Computed values

Q: What does LDA give for CdZn4Se5 in I-4m2 (+1.2% biaxial strain in the (001) plane)?
A: The volume is 23 Å³/atom.

Task: estimate the GGA-PBE result for ScIn3O6 in R3 (on the lattice of In3GaO6).
Answer: mean electron effective mass 0.27 m_e

Task: estimate the GGA-PBEsol result for GaIn5N6 in P31m.
Answer: formation energy -0.1 eV/atom

Q: What does PET-OMat-S (machine-learned potential) give for ruthenium dioxide in P4_2/mnm (at 3 GPa)?
A: The volume is 10 Å³/atom.
Measurements on RuO2 (P42/mnm) at ambient pressure find a volume of 10.46 Å³/atom (diffraction).

Task: estimate the MACE-MPA-0 (machine-learned potential) result for RuZrSr2O6 in C2/m (+1.5% uniaxial strain along [100]).
Answer: energy relative to the unstrained cell 1.516 meV/atom and uniaxial stress, positive in tension 2.416 GPa

Q: What does r²SCAN give for TiP in P-6m2 (remark: doubtful: it includes the strain energy of another functional's geometry)?
A: The formation energy is -1.1 eV/atom.
When TiP (hexagonal, P63/mmc) is measured, the formation enthalpy is -1.47 eV/atom (298 K).

Task: estimate the GGA-PBEsol result for HgCdSTe in R3m (+0.75% biaxial strain in the (10-10) plane).
Answer: volume 30 Å³/atom

Task: estimate the GGA-PBEsol result for lanthanum aluminate in P3m1.
Answer: theoretical smallest direct gap 1.859 eV
In the lab, LaAlO3 (rhombohedral perovskite, R-3c) shows a band gap of 5.5 eV (single crystal, 300 K, VUV optical absorption).

Task: estimate the r²SCAN result for AgNaAs in P6_3/mmc (remark: doubtful).
Answer: density of states within about 0.2 eV of the Fermi level 0.415 states/eV per atom

Task: estimate the LDA result for a sheet of WMoSe4.
Answer: ionization energy 5.3 eV

Task: estimate the GGA-PBE result for CuInO in Cmme.
Answer: formation energy -0.4 eV/atom

Q: What does r²SCAN give for Sn3NbS8 in Cmmm (at 1.5 GPa)?
A: The lattice constant a is 9.223 Å, the lattice constant b is 12.71 Å, the lattice constant c is 4.479 Å, the density is 4.464 g/cm³, the mean distance to the nearest neighbour is 2.510 Å and the mean distance from the Nb site to its 8 nearest neighbours is 2.501 Å.

Q: What does PET-OMat-S (machine-learned potential) give for Hf2WNbO8 in Cm (remark: doubtful: it relaxed to a cell whose proportions differ from the given one's by over 8%)?
A: The lowest optical phonon at the zone centre (negative if imaginary) is 58.07 cm⁻¹.

Q: What does GGA-PBEsol give for In8P7As in R3?
A: The volume is 23 Å³/atom.

Q: What does GGA-PBEsol give for Ga2Sb2Se3Te3 in C2/m?
A: The density of states within about 0.2 eV of the Fermi level is 0.266 states/eV per atom.

Task: estimate the GGA-PBE result for AsAlO3 in R3m (at 6 GPa).
Answer: mean electron effective mass 0.68 m_e

Q: What does r²SCAN give for Ca2MnNbO6 in P4/mmm (remark: doubtful: it includes the strain energy of another functional's geometry)?
A: The formation energy is -2.9 eV/atom.

Task: estimate the r²SCAN result for rutile TiO2 in P42/mnm (remark: doubtful: it includes the strain energy of another functional's geometry).
Answer: energy relative to the P3121 structure -140.5 meV/atom

Q: What does GGA-PBEsol give for AlFeLa2O6 in P4/mmm?
A: The volume is 11 Å³/atom.

Task: estimate the SevenNet-0 (machine-learned potential) result for ordered Sn1.5Ge1.5N4 in R-3m.
Answer: bulk modulus 172 GPa

Task: estimate the GGA-PBE result for ordered Na2Si0.5Ge0.5O3 in Cm (at 3 GPa).
Answer: volume 13 Å³/atom

Task: estimate the GGA-PBEsol result for SnNb3Zr3Sb in R3.
Answer: lattice constant a 7.591 Å, lattice constant c 9.468 Å, density 8.358 g/cm³ and mean distance to the nearest neighbour 2.770 Å

Task: estimate the GGA-PBE result for CuAu-ordered Ga0.5Al0.5As.
Answer: theoretical smallest direct gap 0.852 eV

Task: estimate the Tersoff (force field) result for Ge3Si in P63mc (+1.5% shear strain between [0001] and [1-100]).
Answer: energy relative to the unstrained cell 0.807 meV/atom and shear stress 0.786 GPa